PBEsol gives Ir<sub>2</sub>Mg<sub>3</sub> (I4/mmm) a G of 57 GPa and a Young's modulus of elasticity of 144 GPa.
r2SCAN gives MgAl2Zr7N11 (Cm) a ρ of 5.60 g/cm^3 and an E<sub>hull</sub> (compound itself excluded from the hull) of 67 meV per atom.
r2SCAN predicts that BaLa<sub>2</sub>ThB<sub>4</sub>O<sub>12</sub> (P-1) has a net spin moment of 0.00 Bohr magnetons per atom.
r2SCAN+rVV10 predicts that Sn<sub>7</sub>AgPd<sub>6</sub>Mg<sub>6</sub>Li<sub>7</sub> (R3) has a mean atomic volume of 17.2 Å3/atom.
HSE06 gives BeMg<sub>2</sub>P<sub>2</sub> (P6<sub>3</sub>/mmc) a net spin moment of 0.00 Bohr magnetons per atom.
BSE on r2SCAN gives Hf<sub>2</sub>Mg<sub>2</sub>OHF<sub>13</sub> (P1) a linear dichroism at the O 1s absorption edge of 21.32 Mb and a redshift of the first oxygen K-edge peak from the conduction band onset by the Bethe-Salpeter equation of 8.4 eV.
HSE06 predicts that 2H-barium nickel trioxide (P63/mmc) has a calculated energy gap of 3.34 eV.
r2SCAN gives the (001) surface of Zr2SnGeTe2 (P4/nmm) a γ<sub>surf</sub> of 0.26 J/m².
r2SCAN gives Pd<sub>3</sub>Zr<sub>3</sub>Sb<sub>4</sub> (I-43d) an incompressibility of 123 GPa.
r2SCAN+rVV10 gives Bi<sub>3</sub>Ga<sub>8</sub>Sb<sub>5</sub> (Pm) a ρ of 6.30 g/cm^3, an E<sub>hull</sub> (compound itself excluded from the hull) of 20 meV per atom, an E<sub>coh</sub> of 2.98 eV atom⁻¹ and a density of states at the Fermi level of 0.00 per eV per atom.
Boltzmann equation in PET-MAD, on a structure that the potential relaxed and DFT didn't predicts that BaSr3Mg4Si4 (P4mm) (temperature: 300) has a proportion of lattice thermal conductivity due to interband phonon tunnelling at room temperature (Boltzmann transport, machine-learned interatomic potential) of 2.85 %, a four-phonon scattering fraction for heat-carrying phonons at room temperature (BTE, MLIP) of 3.4 %, a phonon mean-free-path at a normalised accumulated thermal conductivity of 0.5 at room temperature (Peierls–Boltzmann equation, ML interatomic potential) of 53.5 nm, a MLIP lattice thermal conductivity in the a direction at room temperature from the phonon BTE of 4.39 W m-1 K-1, a BTE-calculated LTC along the b axis at room temperature using a machine-learning force field (MLFF) of 4.39 W m-1 K-1 and a κ<sub>L</sub> along c at room temperature (MLIP-BTE) of 2.94 W m-1 K-1.
r2SCAN gives Ir<sub>3</sub>Nb<sub>2</sub>Zr<sub>3</sub> (P6<sub>3</sub>/mcm) a ρ of 11.67 g/cm^3, an E<sub>hull</sub> (compound itself excluded from the hull) of -1 meV per atom, an E<sub>coh</sub> of 7.18 eV atom⁻¹ and a density of states at the Fermi level of 0.85 per eV per atom.
r2SCAN gives NaGaTe2 (Pmc2_1, #26) a mean atomic volume of 34.7 Å3/atom.
HSE06, on the structure from r2SCAN, of the electrons alone, at long wavelengths gives VNbO<sub>4</sub> (I4<sub>1</sub>md) a double refraction of 0.020 and a refractive index of 2.394.
r2SCAN predicts that Sc4O3N (Pm-3m) has a net spin moment of 0.00 Bohr magnetons per atom.
r2SCANh gives LiGaSi2As4 (I-4) a high-frequency relative permittivity of 9.79, a lowest zone-centre optical mode frequency of 91 cm^-1 and a highest Γ-point phonon frequency including LO–TO splitting of 465 cm^-1.
PBEsol gives the (134) surface of ScHfB4 (Immm) a γ<sub>surf</sub> of 3.31 J/m².
r2SCAN+rVV10 predicts that InOsRuTa (F-43m) has a net spin moment of 0.00 Bohr magnetons per atom.
r2SCAN+U predicts that TaCrO<sub>4</sub> (P2/m) (remark: the magnetic order is undecided) has a maximum local moment m<sub>max</sub> of 2.48 μB, a magnetization of 0.30 T and an E(lowest non-FM order) − E(FM) of -1 meV per magnetic atom.
r2SCAN+rVV10 predicts that MgCd2Sb2 (P42/nmc) (temperature: 300) has a LTC in the direction of easiest heat flow at room temperature from the phonon Boltzmann equation at the r2SCAN level of 0.66 W m-1 K-1, a mean κ<sub>lat</sub> at room temperature with no phonon–isotope scattering (r2SCAN phonon BTE) of 0.59 W m-1 K-1, a 4-phonon to total scattering rate ratio for heat-carrying modes (phonon BTE, r2SCAN, 300 K) of 25.7 %, a mean free path above which phonons carry half of the heat at room temperature (Boltzmann transport, r²SCAN) of 4.6 nm, a BTE-calculated LTC along the a axis at room temperature using r2SCAN of 0.66 W m-1 K-1 and a b-axis lattice thermal conductivity at room temperature from the Boltzmann transport equation with r2SCAN of 0.66 W m-1 K-1.
revTPSS predicts that CrVN2 (P-3m1) has a ρ of 6.52 g/cm^3 and a density of states at the Fermi level of 0.48 per eV per atom.
HSE06 predicts that ZnLa<sub>2</sub>BaS<sub>5</sub> (I4/mcm) has a Raman scattering efficiency of the strongest peak above 50 cm⁻¹ (HSE06) of 93.9 10⁻⁹ per cm and steradian, a total Raman scattering efficiency above 50 cm⁻¹ (HSE06, LO modes excluded) of 468.2 10⁻⁹ per cm and steradian, a HSE06 area fraction of the strongest peak in the Raman spectrum of 20 % and a HSE06 maximum zone-center phonon frequency without the non-analytical term correction of 374 cm^-1.
r2SCAN+rVV10 gives KOH (Cmc2<sub>1</sub>) a formation energy from the elements of -1.48 eV atom⁻¹. When KOH (P21/m) is measured, the formation enthalpy is -102.02 kcal/mol (291 K).
PBEsol predicts that CaMg2 (Fd-3m) has a formation energy from the elements of -0.12 eV atom⁻¹. In the lab, CaMg2 (Laves phase, P63/mmc) shows a formation enthalpy of -40.2 kJ/mol (298 K, Sn solution calorimetry).
r2SCAN+U gives V2O3 (C2/c) a mean atomic volume of 10.1 Å3/atom. In the lab, V2O3 (C2/c) shows a volume of 10.01 Å³/atom (diffraction).
r2SCAN gives the (100) surface plane of Hf<sub>3</sub>Sr<sub>2</sub>O<sub>8</sub> (C2/m) a γ<sub>surf</sub> of 0.83 J/m².
r2SCAN gives YCa<sub>2</sub>C<sub>6</sub> (Immm) a reflectance difference between polarizations at 633 nm of 59 points, an average interband ε<sub>2</sub> from 800 to 2500 nm of 0.5, a spectrally averaged (700–1350 nm) volume-normalised absorption of a small nanosphere in water of 44.7 μm² per μm³ and a spectrally averaged (400–700 nm) volume-normalised absorption of a small nanosphere in water of 4.2 μm² per μm³.
r2SCAN, with independent particles gives Bi<sub>2</sub>PtHf<sub>5</sub> (I4/mcm) (gap: HSE06) an absorber thickness for OD = 3 at λ = 193 nm of 41 nm, a refractive index n of the film at 193 nm of 2.04 and an extinction coefficient k of the film at 193 nm of 2.53.
r2SCAN gives the (001) surface plane of Cd<sub>2</sub>Mg<sub>6</sub>SeS<sub>7</sub> (P-4m2) a γ<sub>surf</sub> of 0.61 J/m².
Boltzmann equation in PET-MAD, on a structure that the potential relaxed and DFT didn't gives Bi<sub>2</sub>La<sub>2</sub>Ag<sub>4</sub>Cs<sub>2</sub>Te<sub>9</sub> (C2/m) (temperature: 300) a mean relative phonon linewidth at room temperature (BTE, machine-learning potential) of 8.59 %.
Boltzmann equation in r2SCAN, with Ba's mass set to 87.6 gives TaAlBa<sub>2</sub>O<sub>6</sub> (Fm-3m) (temperature: 300, grain: 20, mass of: Ba, mass: 87.6) a mean phonon thermal conductivity κ<sub>ph</sub> for 20 nm grains at room temperature from the Boltzmann transport equation with r2SCAN force constants and an altered mass for one atomic species of 3.61 W m-1 K-1.
r2SCAN+rVV10 gives CdSnBi2 (P-4m2) a net spin moment of 0.00 Bohr magnetons per atom.